Task: estimate the DFT-LDA result for the rhenium tungsten selenide ReWSe4 (P-3m1) (pressure: 6 GPa).
Answer: density of states N(E) averaged over approximately E_F ± 0.4 eV 0.485 states/eV per atom

Q: What does r2SCAN meta-GGA give for CdSnBr6 (R-3)?
A: The volume per atom is 30.1 Å^3/atom.

Task: estimate the PBEsol+DMFT result for ZrFe2Sb (P63/mmc) (remark: not the ground state).
Answer: maximum long-time d-shell magnetic moment in the paramagnetic phase 1.135 μB, largest instantaneous d-shell magnetic moment 2.043 μB and quasiparticle mass enhancement factor m*/m_b 2.686

Task: estimate the PET-MAD-S 1.6 (machine-learned potential) result for SnZrS2Se2 (Cm).
Answer: heat of formation -1.05 eV atom⁻¹

Task: estimate the DFT (PBEsol) result for half-Heusler YNiBi (F-43m) (+1% biaxial strain in the (001) plane).
Answer: lowest zone-centre optic mode frequency (negative when imaginary) 145.6 cm⁻¹

Q: What does r2SCAN+D3(BJ) give for A7 elemental phosphorus ((0001) biaxial strain, ε = -1%)?
A: The strain component in the direction normal to (0001) is 0.628 %.

Q: What does HSE06 hybrid DFT give for the lithium bismuth niobium oxide LiBi4Nb3O14 (C2/c) (applied [001]–[010] shear of +4.5%)?
A: The theoretical minimum vertical band gap is 4.204 eV, the hole eff. mass (directional harmonic avg.) is 1.333 mₑ, the strain energy E_s is 4.533 meV atom⁻¹ and the τ is 2.388 GPa.
As measured, unstrained LiBi4Nb3O14 (C2/c) has a band gap of 3.0 eV (UV-visible spectra).

Q: What does HSE06 hybrid DFT give for CV2 (P-3m1) ((11-20) plane strained biaxially by +2%, remaining dimensions unchanged)?
A: The average Fermi velocity is 2.671 10⁵ m/s, the strain energy E_s is 15.20 meV atom⁻¹ and the avg. in-plane stress (+ = tension) is 10.90 GPa.

Q: What does DFT (PBEsol) give for Sr2CuCrO3S (Pmmn) (spins parallel)?
A: The magnetization M is 0.37 Bohr magnetons per atom.

Task: estimate the r2SCAN+D3(BJ) result for C17H15PO4 (P1).
Answer: volume per atom 9.3 Å^3/atom

Q: What does DFT (PBEsol) give for AgMnInTe3 (Cm) (spins parallel)?
A: The maximum spin magnetic moment on a single atom is 4.131 μB.

Task: estimate the evGW@r2SCAN result for AlCsAsH (P3m1) ((0001) biaxial strain, ε = +0.8%).
Answer: theoretical band-gap energy 3.44 eV